Formula & Space group & Functional & Remark & Result & experiment \\
\hline
FeTe$_{2}$O$_{5}$Br & P2$_{1}$/c, No. 14 & revPBE+D3 & D3 may have made this false & cell parameter a 13.315 Å; lattice parameter b 6.634 Å; lattice constant c 14.314 Å; lattice angle β 107.92 degrees & - \\
bixbyite In2O3 & Ia-3 & r2SCAN+D4 & - & cell parameter a 10.135 Å & a = 10.118 Å (bcc cubic) \\
celestine (SrSO4) & Pnma & r²SCAN & - & cell parameter a 8.361 Å; lattice parameter b 5.353 Å; lattice constant c 6.884 Å & a = 8.377, b = 5.35, c = 6.873 Å (diffraction, on the paper's own axes) \\
chalcopyrite zinc tin antimonide & - & HSE06+D3 & - & cell parameter a 6.215 Å; lattice constant c 12.475 Å & a = 6.273, c = 12.546 Å (chalcopyrite, 298 K) \\
Sr3Cu2Sc2O5S2 & I4/mmm & r2SCAN0 & - & cell parameter a 4.057 Å; lattice constant c 25.915 Å & a = 4.076, c = 25.985 Å (diffraction) \\
sulvanite copper niobium sulfide & - & rev-vdW-DF2 & - & cell parameter a 5.469 Å & a = 5.501 Å (powder XRD) \\
OsO$_{4}$ (osmium tetroxide) & C2/c, No. 15 & B3LYP & it relaxed far from the starting structure & cell parameter a 10.199 Å; lattice parameter b 6.489 Å; lattice constant c 8.733 Å; lattice angle β 113.41 degrees & - \\
NaBa$_{4}$Sb$_{3}$O$_{12}$ & Im$\bar{3}$m, No. 229 & B3LYP & - & cell parameter a 8.386 Å & a = 8.221 Å (cubic) \\
Magnéli phase V$_{5}$O$_{9}$ & - & revTPSS & - & cell parameter a 5.489 Å; lattice parameter b 7.021 Å; lattice constant c 8.370 Å; angle between the b and c axes 69.19 degrees; lattice angle β 75.04 degrees; interaxial angle gamma 70.49 degrees & a = 5.47 Å (four-circle X-ray diffraction, on the paper's own axes) \\
CeNi$_{2}$Al$_{3}$ & P6/mmm, No. 191 & LDA & - & cell parameter a 5.187 Å; lattice constant c 3.954 Å & a = 5.329, c = 4.052 Å (polycrystal, powder X-ray diffraction) \\
Nd2Ti2O7 & P21 & B3LYP & - & cell parameter a 7.678 Å; lattice parameter b 5.544 Å; lattice constant c 13.333 Å; lattice angle β 98.38 degrees & a = 7.675, b = 5.466, c = 13.005 Å (monoclinic layered perovskite, ceramic, X-ray diffraction, on the paper's own axes) \\
CsLu$_{7}$Se$_{11}$ & Cmce, No. 64 & r2SCAN0 & - & cell parameter a 15.994 Å; lattice parameter b 13.911 Å; lattice constant c 19.586 Å & a = 15.849, b = 13.858, c = 19.509 Å (293 K, diffraction, on the paper's own axes) \\
β-silver telluride & - & RPBE & - & cell parameter a 8.145 Å; lattice parameter b 4.622 Å; lattice constant c 9.246 Å; lattice angle β 121.58 degrees & a = 8.162, b = 4.467, c = 8.973 Å (monoclinic beta phase, P21/c setting, on the paper's own axes) \\
Ni$_{2}$B (dinickel boride) & I4/mcm, No. 140 & MS2 & - & cell parameter a 4.914 Å; lattice constant c 4.223 Å & a = 4.99, c = 4.245 Å (CuAl2 type (C16), X-ray diffraction) \\
alpha-MnAs & P63/mmc & vdW-DF2 & - & cell parameter a 3.855 Å; lattice constant c 5.706 Å & a = 3.724, c = 5.706 Å (α, NiAs type) \\
EuO (europium monoxide) & Fm$\bar{3}$m, No. 225 & LDA & - & cell parameter a 4.904 Å & a = 5.14 Å (fcc) \\